Calculated properties

BaBi2O6 (space group P-31m, no. 162); HSE; computed band gap 2.76 eV [expt.: band gap = 2.6 eV (powder, 295 K, diffuse reflectance)]
TiNbGaC (space group P-3m1); r²SCAN; computed band gap 0.00 eV